First-principles data

Within r2SCAN, TiWCoCu (space group Pmmm) (+2% uniaxial strain along [001]) is found to have a longest distance from Ti to its first shell of neighbours of 2.748 Å.
Within r2SCAN, Y2ZnSi2 (space group Immm) is found to have a formation energy of -0.69 eV per atom.
LaAlF6 (space group R-3) was studied in MGGAC, where its calculated band gap equals 7.87 eV.
MnFeInGa (space group Pmmm) (-3% (010) biaxial strain) was studied in PBEsol+DMFT, where its largest lasting moment of a d shell in the paramagnet equals 3.167 μB and its largest instantaneous moment of a d shell equals 3.398 μB.
Pd2Tl3 (space group P-3m1) was studied in PET-OMat-S (machine-learned potential), where its volume equals 23.1 Å³ per atom.
RbKNaP (space group F-43m) was studied in SCAN+rVV10, where its electron effective mass equals 0.18 electron masses.
Within PBEsol, Mg2Cu3Si (space group R-3m) is found to have a lowest optical phonon at the zone centre (negative if imaginary) of 104.6 cm⁻¹.
FeCo2Sb (space group I4/mmm) (-0.5% (001) biaxial strain) was studied in PBEsol, where its lowest optical phonon at the zone centre (negative if imaginary) equals 138.2 cm⁻¹.
Within PET-MAD-S 1.6 (machine-learned potential), Pb2SnSSe2 (space group P-3m1) (-1% (10-10) biaxial strain) (remark: without LO-TO splitting) is found to have a highest zone-center phonon of 197 cm⁻¹.
Ni3Cu (space group P4/mmm) was studied in vdW-DF (remark: doubtful: it includes the strain energy of another functional's geometry), where its formation energy equals 0.07 eV per atom.
Mg2YSi2 (space group P4/mmm) (+0.8% biaxial strain in the (001) plane) was studied in PET-OMAD-S (machine-learned potential), where its energy relative to the unstrained cell equals 1.246 meV/atom and its mean in-plane stress, positive in tension equals 1.246 GPa.
Mg2LaZn3 (space group P6/mmm) was studied in HSE06 (remark: doubtful: it includes the strain energy of another functional's geometry), where its formation energy equals -0.23 eV per atom.
Within rSCAN, CoAuBi3 (space group P2_1/m) (+2% (001) biaxial strain) is found to have a density of states within about 0.2 eV of the Fermi level of 0.577 states/eV per atom.
Within r²SCAN+D3(BJ), rock-salt CaO (space group Fm-3m) (+1.6% uniaxial strain along [110], other dimensions held) (remark: without LO-TO splitting) is found to have a highest zone-center phonon of 295 cm⁻¹. Experimentally, unstrained CaO (Fm-3m) has a highest zone-centre phonon of 295 cm⁻¹ (infrared dielectric response).
Al2NP (space group Pmn2_1) (at 6 gigapascals) was studied in r2SCAN (remark: without LO-TO splitting), where its highest zone-center phonon equals 670 cm⁻¹.
PtAu5 (space group Cmmm) (-2.4% (100) biaxial strain) was studied in SevenNet-l3i5 (machine-learned potential), where its energy relative to the unstrained cell equals 6.111 meV/atom and its mean in-plane stress, positive in tension equals -2.566 GPa.